DFT results

In₃GaSb₄ [Cm], S atom occupying a Sb lattice site (site 2 of 4), 25% S doping by PBE => unit cell dimension a 14.81 Å, b 4.678 Å, c-axis length 7.843 Å, average bond length at the dopant site (4 nearest neighbors) 2.653 Å, volumetric strain based on volume per atom -4.228 %
zircon-type LuPO4 [I41/amd] by PBEsol => unit cell dimension a 6.795 Å, c-axis length 5.952 Å, density 6.524 g/cm³, mean nearest-neighbour (NN) spacing 1.665 Å, minimum nearest-neighbour distance 1.548 Å; vs experimental value: a = 6.785, c = 5.947 Å (xenotime, single crystal, single-crystal X-ray diffraction), density 6.53 g/cm³
B3 BeSe, Sb atom occupying a Se lattice site, substitution level 1/27 by PBEsol => unit cell dimension a 5.153 Å, average bond length at the dopant site (4 nearest neighbors) 2.374 Å, volumetric strain based on volume per atom 1.071 %
Pt₃SSe₅ [P3m1], Cl atom occupying a Se lattice site (site 4 of 5), 20% Cl doping by PBE+D3(BJ) => unit cell dimension a 3.721 Å, c-axis length 14.77 Å, average bond length at the dopant site (3 nearest neighbors) 2.604 Å, volumetric strain based on volume per atom 2.041 %
CdZnSn2Sb4 [I-4], Nb substituting for Sn (site 2 of 2), 1 in 8 by PBE => unit cell dimension a 6.508 Å, c-axis length 12.90 Å, average bond length at the dopant site (4 nearest neighbors) 2.723 Å, volumetric strain based on volume per atom -0.823 %
Tl₂MnGeTe₄ [I-42m], Sn atom occupying a Ge lattice site, substitution level 1/4 by PBEsol => unit cell dimension a 8.330 Å, c-axis length 6.786 Å, average bond length at the dopant site (4 nearest neighbors) 2.784 Å, volumetric strain based on volume per atom 0.842 %
Hf₄TiN₅ [I4/mmm] by PBEsol => unit cell dimension a 3.151 Å, c-axis length 22.28 Å, density 12.49 g/cm³, mean nearest-neighbour (NN) spacing 2.188 Å, minimum nearest-neighbour distance 2.140 Å
C49-TiSi₂, Ga atom occupying a Si lattice site (8-fold site), biaxial ε∥ = +1.5% on (010), 6.25% Ga by PBE => unit cell dimension a 3.600 Å, b 13.48 Å, c-axis length 3.632 Å, average bond length at the dopant site (8 nearest neighbors) 2.655 Å, volumetric strain based on volume per atom 0.342 %
AlB2-type NbB₂ by PBEsol => unit cell dimension a 3.096 Å, c-axis length 3.285 Å, density 6.972 g/cm³, mean nearest-neighbour (NN) spacing 2.001 Å, minimum nearest-neighbour distance 1.788 Å; vs experimental value: a = 3.1, c = 3.3 Å (hexagonal), density 7000 kg/m³, or 7 g/cm³ (hexagonal)
Sc₃AlN₄ [C2/m] by r2SCAN => unit cell dimension a 9.789 Å, b 4.449 Å, c-axis length 8.826 Å
Ni [Fm-3m], substitutional Ag, substitution level 1/27 by PBE => unit cell dimension a 3.546 Å, average bond length at the dopant site (12 nearest neighbors) 2.561 Å, volumetric strain based on volume per atom 2.326 %
NaLiNb2O6 [R3], Ti substituting for Nb (site 2 of 2), 1 in 8 by PBE => unit cell dimension a 5.394 Å, c-axis length 13.96 Å, average bond length at the dopant site (3 nearest neighbors) 1.865 Å, volumetric strain based on volume per atom -0.268 %
AlGe₂₁Si₂ [P1] by PBEsol => unit cell dimension a 7.991 Å, b 7.992 Å, c-axis length 10.62 Å
TaNbC₂ [P-6m2], Hf atom occupying a Nb lattice site, 25% Hf doping by PBE => unit cell dimension a 3.076 Å, c-axis length 5.756 Å, average bond length at the dopant site (6 nearest neighbors) 2.338 Å, volumetric strain based on volume per atom 1.686 %
ZrTiN2 [P4/mmm], Hf substituting for Zr, 25% Hf by PBEsol => unit cell dimension a 3.114 Å, c-axis length 4.391 Å, average bond length at the dopant site (6 nearest neighbors) 2.178 Å, volumetric strain based on volume per atom -0.587 %
Mg₃Cd₅Se₂Te₆ [Cm] by LDA => unit cell dimension a 7.703 Å, b 4.447 Å, c-axis length 29.12 Å
Co₂NiSi₆ [Immm], Cu atom occupying a Co lattice site, 12.5% Cu doping by PBE => unit cell dimension a 3.810 Å, b 5.394 Å, c-axis length 11.42 Å, average bond length at the dopant site (8 nearest neighbors) 2.394 Å, volumetric strain based on volume per atom 0.943 %
TaWSe₂Te₂ [P3m1], Bi atom occupying a Se lattice site (next to 3 Ta), +2% (0001) epitaxial strain, dopant fraction 1/8 by rev-vdW-DF2 => unit cell dimension a 3.557 Å, c-axis length 13.70 Å, average bond length at the dopant site (3 nearest neighbors) 2.930 Å, volumetric strain based on volume per atom 1.873 %
monoclinic HfO2 [P21/c] by PBE => unit cell dimension a 5.164 Å, b 5.208 Å, c-axis length 5.346 Å, β (conventional cell) 99.65 degrees; vs experimental value: a = 5.117, b = 5.175, c = 5.291 Å (on the paper's own axes)
MnBr₂, freestanding sheet by PBE => unit cell dimension a 3.886 Å, thickness excluding van der Waals radii 3.018 Å
WNbSe2Te2 [P3m1], Bi substituting for Nb, 1 in 4 by PBE+D3(BJ) => unit cell dimension a 3.503 Å, c-axis length 13.32 Å, average bond length at the dopant site (6 nearest neighbors) 2.914 Å, volumetric strain based on volume per atom 3.792 %
δ′-NbN [P63/mmc] by PBE => unit cell dimension a 2.983 Å, c-axis length 5.561 Å; vs experimental value: a = 2.968, c = 5.535 Å (δ (NbN II), hexagonal, X-ray powder diffraction)
NiAs-type PtSn [P63/mmc] by PBE => unit cell dimension a 4.189 Å, c-axis length 5.511 Å; vs experimental value: a = 4.111, c = 5.439 Å (NiAs type (B8), X-ray diffraction)
Ba2MnO3 [C2/c] by PBE (remark: not the ground state) => unit cell dimension a 5.948 Å, b 11.57 Å, c-axis length 12.70 Å, density 5.748 g/cm³, mean nearest-neighbour (NN) spacing 2.244 Å, β (conventional cell) 93.22 degrees